Calculated properties

At the DFT-PBEsol level, LaYBi2 in P4/mmm shows a theoretical band gap Eg of 0.0 eV.
At the rMGGAC level, Zr2Ir2SnAl in P-6m2 (on the lattice of Zr2Ir2GaAl) shows a density of states within about 0.2 eV of the Fermi energy of 0.640 states/eV per atom.
According to MACE-MPA-0 (machine-learned potential), ZrTi5Ga2O2 in Amm2 has a lowest ω_opt(Γ) (< 0 if imaginary) of 108.1 cm^-1.
According to DFT-r2SCAN, CoIn4Cu5 in P3m1 (fixed CoAg4Cu5 cell) has an average nearest-neighbor distance of 2.556 Å and a mean bond length between the In site and its 12 nearest neighbours of 2.854 Å.
At the r2SCAN+D4 level, LiSb3O4Cl2 in Amm2 (remark: without LO-TO splitting) shows a top zone-centre optical mode of 587 cm^-1.
At the DFT-PBEsol level, In8NAs7 in R3 (applied [1-100]–[0001] shear of +4.5%) shows an energy relative to the unstrained structure of 3.780 meV/atom and a shear component of the stress tensor of 1.115 GPa.
At the PBEsol+DMFT level, PtZrTiSe6 in Cm (fixed HfZrTiSe6 cell) shows a highest long-lived on-site d-electron moment in the paramagnetic (PM) phase of 0.066 μ_B and a maximum equal-time d-shell moment of 1.443 μ_B.
At the DFT-r2SCAN level, SrSbS4 in P-1 (remark: doubtful: it includes the strain energy of another functional's geometry) shows a ΔEf of -0.9 eV atom⁻¹.
At the DFT-r2SCAN level, Y2Ag2MgGa2 in P-1 (ordered P-1 structure) shows a density of states within about 0.4 eV of the Fermi energy of 0.508 states/eV per atom and a ΔE relative to the C2/m configuration of 35.13 meV/atom.
According to HSE06+D3, Sb2Se2Te in R-3m has a V/N of 29 Å3/atom. Experimentally, Sb2Se2Te (R3m) has a volume of 28.79 Å³/atom (diffraction).
According to MACE-MPA-0 (machine-learned potential), Sn8GaN4 in I4/m has a V/N of 21 Å3/atom.
At the DFT-r2SCAN level, In2S3 in R-3c (+1.8% shear strain between [11-20] and [1-100]) shows an electron band mass of 0.10 m_e.